When WMoS2Se2 (alloy, P63/mmc) is measured, the optical gap is 1.74 eV (nanostructure, UV-Vis absorbance). According to GFN1-xTB (tight binding), WMoS2Se2 in P3m1 has a computed widest DOS gap near the Fermi level EF of 0.921 eV and a computed gap between the highest occupied and lowest unoccupied levels of 0.921 eV.